How well do first-principles methods describe LiTlNd2Mo4O16 (C2/c)?

### Volume
| source | value | notes |
|---|---|---|
| r²SCAN | 14.12 Å³/atom | calculated |
| expt. | 14.03 Å³/atom | diffraction |